According to DFT-r2SCAN, MoRu7 [P-6m2, No. 187] has a calculated VBM–CBM gap of 0.00 eV.
At the DFT-HSE06 level, SrLaZnRuO6 [P2_1, No. 4] shows a calculated VBM–CBM gap of 2.62 eV.
At the r²SCAN+rVV10 level, Sr5Bi2Te2S6 [P-3m1] shows a calculated VBM–CBM gap of 1.36 eV.
At the GW (G₀W₀@r²SCAN) level, α-Al2O3 [R-3c] shows a calculated VBM–CBM gap of 9.64 eV. Experimentally, it has a band gap of 8.8 eV (α (sapphire)).
At the HSE06 with spin-orbit coupling level, BaSbAs2 [C2/m] shows a calculated VBM–CBM gap of 0.00 eV.
According to DFT-HSE06, Ba5Sb4 [Cmce, No. 64] has a calculated VBM–CBM gap of 0.78 eV.
At the DFT-HSE06 level, InGaAsP [R3m, No. 160] shows a calculated VBM–CBM gap of 0.66 eV.
At the DFT-HSE06 level, matlockite-type BaBrF [P4/nmm] shows a calculated VBM–CBM gap of 6.09 eV. In the lab, it shows a band gap of 8.3 eV (excitation spectrum threshold).
At the DFT-HSE06 level, LaAlH6 [R-3m, No. 166] shows a calculated VBM–CBM gap of 3.36 eV.
According to DFT-HSE06, BaGa4Se7 [Pc] has a calculated VBM–CBM gap of 2.56 eV. Measurements on it find a band gap of 2.91 eV (80 K).
At the G0W0 with spin-orbit coupling level, Sr2WO5 [Pnma, No. 62] shows a calculated VBM–CBM gap of 4.01 eV. In experiments on Sr2WO5 (Pna21), the band gap is 4.0 eV (powder, UV-vis diffuse reflectance).
At the DFT-HSE06 level, CaAl2O4 [P21/m] shows a calculated VBM–CBM gap of 6.95 eV.
At the G0W0 with spin-orbit coupling level, MgCdGe2As4 [I-4, No. 82] shows a calculated VBM–CBM gap of 1.14 eV.
At the DD-r²SCANH with spin-orbit coupling level, Li2MgGeO4 [Pc, No. 7] shows a calculated VBM–CBM gap of 7.99 eV. Experimentally, Li2MgGeO4 (orthorhombic Pmn2_1, Pmn21) has a band gap of 5.47 eV (powder, 300 K, diffuse reflectance spectroscopy).
At the DFT-HSE06 level, Rb2SiCl6 [Fm-3m, No. 225] shows a calculated VBM–CBM gap of 4.43 eV.
According to DFT-HSE06, Ba4GdCu3O9 [Pm-3n] has a calculated VBM–CBM gap of 0.00 eV.